First-principles data

Compound; Symmetry; Case; Theory; Remark; Result; expt.
Ti2VCN2; Imm2; -; GGA-PBE; -; formation enthalpy -1.3 eV/atom; -
Ti2V3Mo3; No. 25; -; GGA-PBEsol; -; near-Fermi-level density of states (DOS, window half-width ≈ 0.2 eV) 1.225 states/eV per atom; -
HfZrS4; No. 164; uniaxial strain ε = -0.8% along [1-100]; HSE06@PBE; -; calculated bandgap 1.6 eV; -
Pd2NiCd; No. 25; ferromagnetic configuration; GGA-PBE; doubtful; "near-Fermi-level density of states (DOS, window half-width ≈ 0.4 eV) 0.920 states/eV per atom; spin polarisation of the electronic states near the Fermi level -27.21 %"; -
AlB5P6; No. 38; pressurized to 1 GPa; GFN1-xTB (tight binding); -; volume per atom 17 A^3/atom; -
NiWO4; P2/c; +2% uniaxial strain along [100]; r2SCAN+rVV10; not the ground state; magnetic moment 0.3 μB/atom; -
OsTcO6; No. 123; under uniaxial strain of +1.5% in the [001] direction, other dimensions fixed; GGA-PBEsol; -; calculated bandgap 0.0 eV; -
PtSe2 (platinum diselenide); -; freestanding sheet, in-plane strain: +2.4%, biaxial; revPBE; -; "strain energy 12.93 meV/atom; mean in-plane stress (σxx + σyy)/2 (negative in compression) 1.888 N/m"; -
Mn2SeTe; No. 10; -; r²SCAN; -; calculated bandgap 0.8 eV; Mn2SeTe (alloy, P63mc): band gap = 2.7 eV (film, UV-visible optical transmission)
Al2Sc2InN5; No. 12; -; LDA; -; Al-site bond length averaged over the 6 nearest neighbours 2.092 Å; -
WS2 (tungsten disulfide); No. 194; ε_biax = +1.5% in the (0001) plane; GFN1-xTB (tight binding); -; volume per atom 17 A^3/atom; unstrained WS2 (P63/mmc): volume = 17.68 Å³/atom (diffraction)
Al2O3 (alumina); No. 148; -; SevenNet-0 (machine-learned potential); -; volume per atom 9 A^3/atom; Al2O3 (R-3c): volume = 8.47 Å³/atom (diffraction)
MgCuP; No. 62; [001], [010] shear strain component = +1.8%; GGA-PBE; -; "average distance from each atom to its closest neighbor 2.470 Å; distance from copper to the closest atom in its first coordination shell 2.406 Å; maximum first-shell bond length around copper 2.477 Å"; -
CoPtCu; No. 107; same cell size and shape as CoNiCu; GGA-PBE; -; "average distance from each atom to its closest neighbor 2.455 Å; Pt-site bond length averaged over the 12 nearest neighbours 2.546 Å"; -
InGaMgO4; R3m; +3% biaxial strain in the (0001) plane; GGA-PBEsol; -; volume per atom 12 A^3/atom; -
PbZnSeTe; P3m1; -; PW91; -; hole conductivity effective mass (directional harmonic mean) 0.463 m_e; -
Cr4GaAlB4; Cmmm; -; MACE-MPA-0 (machine-learned potential); -; formation enthalpy -0.4 eV/atom; -
β-quartz GeO2; P6222; -; HSE06@PBE; -; calculated direct gap Eg,dir 4.924 eV; GeO2 (rutile, P42/mnm): band gap = 4.68 eV (10 K, optical absorption)
Pb2FeTaO6 (lead iron tantalate); No. 123; ε_biax = +0.8% in the (001) plane; LDA; not the ground state; calculated bandgap 0.0 eV; -
BaSrZrSnO6; No. 47; -; rVV10+U; without LO-TO splitting; highest-frequency Γ mode without LO–TO splitting 751 1/cm; -
Fe6CoNi; No. 38; -; EAM (force field); without LO-TO splitting; highest-frequency Γ mode without LO–TO splitting 315 1/cm; -
inverse perovskite Ba3PbO; No. 221; -; PBE+D3(BJ); -; "longitudinal sound velocity vl (polycrystalline) 3.424 km s⁻¹; aggregate shear-wave velocity VS 2.086 km s⁻¹; Debye temperature from elastic constants 212.1 K"; -
ZrSSe; -; freestanding sheet; GFN1-xTB (tight binding); -; calculated bandgap 0.8 eV; -
AgCuAl; No. 156; uniaxial strain ε = -2.4% along [0001]; vdW-DF2; -; "near-Fermi-level density of states (DOS, window half-width ≈ 0.2 eV) 0.301 states/eV per atom; Fermi velocity averaged over the Fermi surface 9.373 10⁵ m/s"; -
Ta3VO10; No. 6; ε_biax = +2.4% in the (001) plane; vdW-DF-cx; doubtful; me* 3.33 m_e; -
ScAl3C3; No. 194; -; optB88-vdW; doubtful: it includes the strain energy of another functional's geometry; formation enthalpy -0.5 eV/atom; -
scheelite-type hafnium germanate; -; uniaxial strain ε = +0.75% along [110]; HSE06@PBE; -; calculated direct gap Eg,dir 5.895 eV; -
GaSb (gallium antimonide); -; -; RPBE+D3; -; volume per atom 30 A^3/atom; -
RuNbO4; No. 65; -; r²SCAN; -; "near-Fermi-level density of states (DOS, window half-width ≈ 0.2 eV) 0.357 states/eV per atom; spin polarisation of the electronic states near the Fermi level -68.20 %; maximum site-projected spin moment 0.959 Bohr magnetons"; -
WCrS4; P-6m2; -; GGA-PBE; doubtful: it includes the strain energy of another functional's geometry; formation enthalpy -0.8 eV/atom; -
CrFeSe2; No. 115; -; rev-vdW-DF2; -; "near-Fermi-level density of states (DOS, window half-width ≈ 0.2 eV) 0.507 states/eV per atom; Fermi velocity averaged over the Fermi surface 2.794 10⁵ m/s; spin polarisation of the electronic states near the Fermi level 2.46 %; maximum site-projected spin moment 1.643 Bohr magnetons"; -
TiWCN; Pmm2; -; PET-MAD-S 1.6 (machine-learned potential); -; bulk modulus B0 281 GPa; -